We ran DFT (PBE) on Zr2Ag [I4/mmm] and found that its heat of formation is -0.12 eV atom⁻¹. We ran r2SCAN+U on Mg3Al2O6 [C2/m] and found that its heat of formation is -3.13 eV atom⁻¹. We ran DFT (r2SCAN) on tetragonal MgOsSi [I4mm, no. 107] and found that its heat of formation is -0.32 eV atom⁻¹. When zabuyelite (Li2CO3) [C2/c] is calculated with DFT (PBE), the V/N is 10.1 Å^3/atom. Measurements on it find a volume of 9.74 Å³/atom (diffraction).